Calculated properties

compound & symmetry & system & method & remark & result & experiment \\
\hline
Ga$_{3}$InS$_{2}$Se$_{2}$ & P3m1 & under biaxial strain of +1% in the (0001) plane & PET-OMat-S+D3(BJ) (machine-learned potential) & - & volume per atom 25 A^3/atom & - \\
Al$_{2}$B$_{3}$GaN$_{6}$ & P-6m2 & - & r2SCAN+D3(BJ) & - & theoretical E$_{gap}$ 1.3 eV & - \\
F$_{6}$Li$_{2}$Ti & P4$_{2}$/mnm & under biaxial strain of -3% in the (001) plane & PET-MAD-S 1.6 (machine-learned potential) & - & volume per atom 10 A^3/atom & unstrained F6Li2Ti (P42/mnm): volume 10.64 Å³/atom (diffraction) \\
CoMnPt$_{2}$ & Pmmm & - & DFT-PBEsol & - & longest Co bond length in the first coordination shell 2.700 Å & - \\
Ta$_{5}$W & P2/m & - & DFT-PBEsol & - & theoretical density 17.44 g cm⁻³; mean nearest-neighbor separation 2.798 Å; lattice parameter along the a axis 2.825 Å; b-axis length 4.597 Å; unit cell dimension c 7.982 Å; conventional unit cell angle β 90.11 degrees & - \\
Ga4Te2SeS & P3m1 & - & PBE+D3(BJ) & - & E$_{form}$ -0.4 eV per atom & - \\
BaMgSe2 & R-3m & - & DFT-PBE & - & elastic stiffness c13 30.87 GPa; elastic stiffness c33 80.50 GPa; elastic stiffness c44 25.97 GPa & - \\
rhombohedral perovskite AlLaO$_{3}$ & - & - & DFT-PBE & - & bulk modulus K 180 GPa & bulk modulus 177 GPa (rhombohedral perovskite, XRD) \\
KLaO$_{6}$Zr$_{2}$ & Pmm2 & constrained to the KLaTi$_{2}$O$_{6}$ lattice & DFT (r2SCAN) & - & theoretical direct band gap 3.870 eV & - \\
Fe$_{2}$O$_{7}$Sr$_{4}$ & Cmce & - & DFT (r2SCAN) & - & maximum local spin moment 3.890 μB & - \\
PSn & I4mm & - & DFT-PBE & - & volume per atom 23 A^3/atom & - \\
WMo3C4 & Pmm2 & +2.4% biaxial strain in the (001) plane & DFT (r2SCAN) & - & volume per atom 11 A^3/atom & - \\
NaCl-type SSr & - & - & hybrid DFT (HSE06) & - & theoretical direct band gap 4.019 eV & smallest direct gap 4.83 eV (NaCl type, single crystal, 2 K, direct gap at X point) \\
CoNi$_{2}$RuSi$_{8}$ & Cmmm & - & PET-OMat-S (machine-learned potential) & - & arithmetic mean of the Voigt and Reuss shear moduli 43.29 GPa; isotropic Young's modulus in the Voigt–Reuss–Hill (VRH) scheme 119.1 GPa; ν$_{H}$ 0.376; longitudinal sound velocity v$_{l}$ (polycrystalline) 6.545 km s⁻¹; speed of sound (shear waves, polycrystal) 2.918 km s⁻¹; elastic-constant Debye temperature T$_{D}$ 410.0 K & - \\
HfVSi4 & Amm2 & +4.5% shear strain between [100] and [010] & DFT-PBEsol & - & density of states within about 0.2 eV of the Fermi energy 0.561 states/eV per atom; total energy per atom referenced to zero strain 10.16 meV atom⁻¹; shear stress σ$_{s}$ 5.087 GPa & - \\
Fe5CoB6 & Amm2 & +1.2% biaxial strain in the (100) plane & PET-OMat-S (machine-learned potential) & - & volume per atom 8 A^3/atom & - \\
galena (PbS) & - & - & PET-OMat-S (machine-learned potential) & - & longitudinal sound velocity v$_{l}$ (polycrystalline) 3.385 km s⁻¹; speed of sound (shear waves, polycrystal) 1.896 km s⁻¹; elastic-constant Debye temperature T$_{D}$ 209.3 K & longitudinal speed of sound 3.46 km/s (NaCl type), transverse speed of sound 1900 m/s (300 K, ultrasonic pulse-echo), Debye temperature 229 K (rock salt, 300 K) \\
Li$_{2}$NbO$_{6}$Ta & C2 & +3.6% strain along [010], no Poisson relaxation & DFT-PBEsol & - & hole effective mass (harmonic mean over directions) 1.536 m0; total energy per atom referenced to zero strain 9.417 meV atom⁻¹; stress along the uniaxial loading direction (positive for tension) 7.488 GPa & - \\
CNNbTa & R3m & under biaxial strain of +2% in the (0001) plane & DFT-PBEsol & - & theoretical E$_{gap}$ 0.0 eV & - \\
Ca2SrTi3O9 & Amm2 & -1.5% uniaxial strain along [100] & DFT-PBE & - & electron effective mass m* 0.67 m0 & - \\
CSi5N8 & I-4 & -1.5% uniaxial strain along [001], other dimensions held & DFT (LDA) & - & electron effective mass m* 0.54 m0 & - \\
cubic GeTe & Fm-3m & -1.5% biaxial strain in the (001) plane & DFT-PBE & - & volume per atom 27 A^3/atom & unstrained GeTe (Fm-3m): volume 27.27 Å³/atom (diffraction) \\
CdSTe$_{3}$Zn$_{3}$ & Pmm2 & - & PET-MAD-S 1.6 (machine-learned potential) & - & arithmetic mean of the Voigt and Reuss shear moduli 22.17 GPa; isotropic Young's modulus in the Voigt–Reuss–Hill (VRH) scheme 57.67 GPa; ν$_{H}$ 0.300; longitudinal sound velocity v$_{l}$ (polycrystalline) 3.771 km s⁻¹; speed of sound (shear waves, polycrystal) 2.014 km s⁻¹; elastic-constant Debye temperature T$_{D}$ 222.0 K & - \\
Al$_{3}$AsP$_{2}$ & P3m1 & - & DFT-PBEsol & - & electron effective mass m* 0.32 m0 & - \\
S$_{2}$Se$_{4}$Sn$_{3}$ & - & 2D sheet & DFT-PBEsol & doubtful & ionization potential (IP) 6.0 eV & - \\
Hf3Si3N8 & Imm2 & at 4 GPa & DFT (LDA) & - & electron effective mass m* 0.88 m0 & - \\
GeO$_{6}$SnZn$_{2}$ & R3 & - & SevenNet-0 (machine-learned potential) & - & lowest q = 0 optical phonon frequency ν$_{opt}$ (minus sign if imaginary) 106.4 cm^-1 & - \\
BaHf$_{2}$O$_{6}$Pb & Pmm2 & - & DFT-PBEsol & - & hole effective mass (harmonic mean over directions) 0.680 m0 & - \\
F$_{3}$HHgMg & Cmcm & - & DFT-PBEsol & - & theoretical E$_{gap}$ 2.9 eV & - \\
BiNaO$_{6}$Sn$_{2}$ & P4mm & under 3 GPa pressure & GLLB-SC & - & electron effective mass m* 0.34 m0 & - \\
O$_{4}$TiW & Cmmm & - & DFT-PBE & - & volume per atom 11 A^3/atom & - \\
hexagonal B$_{2}$Ti & - & under biaxial strain of -2% in the (11-20) plane & SevenNet-0 (machine-learned potential) & - & lowest q = 0 optical phonon frequency ν$_{opt}$ (minus sign if imaginary) 362.4 cm^-1 & - \\